RbCrBr3 (P21/c) was studied in r2SCAN+rVV10, where its energy of formation equals -1.4 eV/atom.
PbSn2Br6 (C2/m) was studied in HSE06 with spin-orbit coupling, where its calculated band gap equals 2.7 eV.
BiAlO3 (Cm) was studied in r2SCAN, where its electronic permittivity by r2SCAN equals 5.14.
KIr4Ge2 (Cmmm) was studied in r2SCAN, where its net moment equals 0.0 μB/atom.
Within r2SCAN, TlFe2Se2 (C2/m) is found to have a largest atomic moment of 3.12 μB, a magnetisation of 0.00 T and a lead of parallel spins over the best other order of -78.7 meV per magnetic atom.
Within r2SCAN, CsTa(AsO4)2 (C2/m) is found to have a density of 4.56 g/cm³, an energy above competing phases of -35 meV/atom and a cohesive energy of 5.11 eV/atom.
Within r2SCAN, Mn2Co3NiSi2 (Pn-3m) is found to have a volume of 11 Å³/atom.
Within HSE06, vacancy-ordered double perovskite Cs2ZrI6 is found to have a calculated least direct gap of 2.64 eV.
CrZnP (Pnma) was studied in r2SCAN, where its volume equals 15 Å³/atom.
Tl2MnF6 (F-43m) (temperature: 300) was studied in PET-OMat, anharmonic (SCPH) (on a structure that the potential relaxed and DFT didn't), where its lowest static frequency in the superlattice at 300 K by SCPH in a learned potential equals 27 cm⁻¹, its static frequency of the softest mode that doubles the cell at 300 K by SCPH in a learned potential equals 35 cm⁻¹, its static frequency of the lowest optical mode at Γ, if it's polar, at 300 K by SCPH in a learned potential equals 51 cm⁻¹, its anharmonicity σ at 300 K by SCPH in a learned potential equals 0.43, its vibrational free energy at 300 K by SCPH in a learned potential equals -28.6 meV per atom and its temperature from which it is stable by SCPH in a learned potential equals 0.0 K.
Within r2SCAN, Co8Ge (I4/mmm) is found to have a volume of 11 Å³/atom.
Within r2SCAN+rVV10, CsBiTe4 (P4/nbm) is found to have an energy of formation of -0.5 eV/atom.
Within PBE, NaLi3Au2Bi2 (Pm) is found to have a calculated band gap of 0.0 eV.
Within r2SCAN, NpNiSi (Pnma) is found to have a density of 10.56 g/cm³, an energy above competing phases of -48 meV/atom, a cohesive energy of 5.22 eV/atom and a states at Fermi level of 0.71 per eV per atom.
β-HgI2 was studied in vdW-DF3-opt2, where its net moment equals 0.0 μB/atom.
MnNiSb (P63/mmc) was studied in r2SCAN, where its volume equals 16 Å³/atom. Experiment gives MnNiSb (F-43m) a volume of 17.29 Å³/atom (diffraction).